compound; symmetry; case; theory; remark; result; observed
monoclinic Cu2HgSiS4; No. 7; shear strain of +1.5% between the [001] and [010] directions; CHGNet 0.3.0 (machine-learned potential); without LO-TO splitting; maximum zone-center phonon frequency (no LO-TO splitting) 381 cm⁻¹; -
Ca3Ag2; Immm; -; AM05; -; V/N 28.4 A^3/atom; -
orthorhombic LiLa2O3H; No. 71; -; HSE06; -; formation energy -2.65 eV per atom; -
tetragonal SnSiO4; No. 82; -; HSE06; -; "lattice parameter a 5.314 Å; c-axis lattice parameter 7.821 Å; density 3.170 g/cm3; average nearest-neighbor distance ⟨d_NN⟩ 1.672 Å"; -
orthorhombic KAu2PSe4; No. 23; -; HSE06; -; calculated direct gap E_g,dir 2.123 eV; -
trigonal LiAgCu; No. 156; -; LDA; -; formation energy 0.01 eV per atom; -
trigonal BaLaPd2As2; No. 164; -; LDA; -; density of states N(E) averaged over approximately E_F ± 0.2 eV 0.296 states/eV per atom; -
monoclinic Ca2Zn2SiGe; No. 12; -; r2SCAN; -; "density 4.044 g/cm3; average nearest-neighbor distance ⟨d_NN⟩ 2.678 Å; lattice parameter a 18.11 Å; lattice constant b 4.223 Å; c-axis lattice parameter 7.319 Å; β (conventional cell) 113.8 °"; -
tetragonal Cu2GaBS4; No. 121; -; PBEsol; doubtful; ε_s 11.1; -
MoSTe; R3m; -1% biaxial strain in the (0001) plane; rev-vdW-DF2; -; calculated direct gap E_g,dir 1.462 eV; -
NbTiSi4; Amm2; -; PET-OMat-S (machine-learned potential); -; V/N 14.7 A^3/atom; -
hexagonal LiSrP; No. 187; +2.4% (11-20) biaxial strain; r2SCAN; -; V/N 23.4 A^3/atom; -
hexagonal NaCuS; No. 194; -; vdW-DF-cx; -; formation energy -0.79 eV per atom; -
TaRh2Zn; Pmmm; -; PBEsol; -; minimum optical phonon frequency ω_min at the Γ point (imaginary modes negative) 106.9 cm⁻¹; -
In2Al5P3As4; R3m; -1.5% uniaxial strain along [0001]; r2SCAN; -; "lattice parameter a 4.053 Å; c-axis lattice parameter 68.28 Å; density 3.882 g/cm3; average nearest-neighbor distance ⟨d_NN⟩ 2.430 Å; min. Al–1NN distance 2.341 Å; maximum distance from Al to its first-shell neighbors 2.468 Å"; -
orthorhombic Br3F; No. 36; pressurized to 4 GPa; LDA; -; V/N 20.9 A^3/atom; -
CdPbSeTe; P3m1; at 1.5 GPa; rVV10; -; V/N 33.2 A^3/atom; -
trigonal Sn3BiSbSe6; No. 149; -; HSE06; -; "density of states N(E) averaged over approximately E_F ± 0.4 eV 0.083 states/eV per atom; maximum phonon frequency at Γ (simulation cell) 166.3 cm⁻¹"; -
L21 MnCo2Sn; -; shear strain of +3.38% between the [110] and [001] directions; PBEsol+SOC; -; magnetic moment 1.26 μB per atom; unstrained MnCo2Sn (Fm-3m): saturation moment per atom = 1.225 μB (polycrystal, 4.2 K, magnetisation at 70 kOe)
tetragonal TiIrRhGa; No. 119; -; SOGGA; -; "density of states N(E) averaged over approximately E_F ± 0.2 eV 0.263 states/eV per atom; average electron speed at the Fermi level 6.785 10⁵ m/s"; -
monoclinic Rh2CuAl5; No. 6; -; r2SCAN; -; formation energy -0.59 eV per atom; -
hexagonal Hf4AlC2As; No. 187; -; HSE06; -; calculated E_g 0.00 eV; -
cubic W3Zn; No. 223; -; r2SCAN; -; room-temperature resistivity 55.9 μΩ·cm; -
orthorhombic Tl3NbO4; No. 44; -; MACE-MPA-0 (machine-learned potential); -; V/N 24.1 A^3/atom; -